Calculated properties

At the DFT-HSE06 level, a (100) film of AgAlO<sub>2</sub> (thickness ≈ 11 Å) shows an ionization energy of 6.19 eV.

At the HLE16 level, Hf substituting for Y in a sheet of YI3 (1 in 8) shows an ionization energy of 5.84 eV.

According to DFT-PBEsol, a (110) film of SnSe (thickness ~8 Å, S replacing the outermost Se atoms) has an ionization energy of 4.54 eV.

According to mBEEF, the (100) surface of Sr3AsSb (Pmmn) (7.1 Å film) has an ionization energy of 4.02 eV.

At the HISS level, the (110) surface of HoPO4 (I41/amd) (4.9 Å film) shows an ionization energy of 9.28 eV.

At the DFT-PBEsol level, the CdHg<sub>2</sub>Te<sub>3</sub>(010) surface (Cc) (film thickness 13.8 Å) shows an ionization energy of 4.92 eV.

According to DFT-r2SCAN, the FeSeS(001) surface (P2<sub>1</sub>3) (film thickness 13.8 Å) has an ionization energy of 5.16 eV.

At the WC level, the Hg<sub>2</sub>SeTe(110) surface (I-42d) (film thickness 4.5 Å) shows an ionization energy of 5.29 eV.

In experiments on ZnSe (F-43m), the ionisation energy is 6.82 eV ((110) face). According to DFT-HSE06, the (110) surface of ZnSe (P42/mnm) (12.1 Å film) (remark: doubtful: the cell's symmetry or starting geometry may have kept it from a lower structure) has an ionization energy of 5.10 eV.

At the mBEEF level, the (11-20) surface of ZnGa4As4S (R3m) (4.0 Å film) shows an ionization energy of 5.69 eV.

According to DFT-r2SCAN, the SrZnO<sub>2</sub>(010) surface (Pnma) (film thickness 8.3 Å) has an ionization energy of 4.28 eV.

According to r²SCAN-L, a sheet of Hf<sub>4</sub>ZrS<sub>10</sub> (C2/m) (2-layer stack) has an ionization energy of 6.54 eV.

According to DFT-HSE06, a sheet of SrMg2I6 has an ionization energy of 7.20 eV.

According to DFT-r2SCAN, the Ga<sub>5</sub>As<sub>3</sub>Sb<sub>2</sub>(100) surface (I-4m2) (film thickness 8.3 Å) has an ionization energy of 4.85 eV.

According to DFT-HSE06, the GaAl<sub>4</sub>N<sub>5</sub>(001) surface (Immm) (film thickness 21.7 Å) has an ionization energy of 5.24 eV.

At the vdW-DF2 level, the Mg<sub>2</sub>GeO<sub>4</sub>(001) surface (Fddd) (film thickness 8.1 Å) shows an ionization energy of 7.09 eV.

According to DFT-HSE06, the Pb<sub>4</sub>S<sub>2</sub>SeTe(10-10) surface (R-3m) (film thickness 3.7 Å) has an ionization energy of 4.71 eV.

According to BEEF-vdW, the MgHfAs<sub>2</sub>(11-20) surface (R3m) (film thickness 3.8 Å) has an ionization energy of 5.21 eV.

According to r²SCAN+D3(BJ), the CaV<sub>2</sub>O<sub>6</sub>(001) surface (C2/c) (film thickness 8.3 Å) has an ionization energy of 7.04 eV.

According to HSE06+D3(BJ), a sheet of CaThI<sub>6</sub> (C2/m) (3-layer stack) has an ionization energy of 7.06 eV.

According to DFT-PBEsol, the CaCoTeO<sub>5</sub>(110) surface (C2/c) (film thickness 10.1 Å) has an ionization energy of 4.45 eV.

At the HISS level, the NiBiO<sub>4</sub>(110) surface (I4<sub>1</sub>md) (film thickness 7.1 Å) (remark: doubtful: this k-mesh is coarse for a metal) shows an ionization energy of 8.51 eV.

According to DFT-r2SCAN, the (100) surface of Cs4RuO4 (I4/m) (4.3 Å film) (remark: not the ground state) has an ionization energy of 1.69 eV.

At the HSE12 level, the InGaN<sub>2</sub>(010) surface (Pmc2<sub>1</sub>) (film thickness 11.6 Å) shows an ionization energy of 5.49 eV.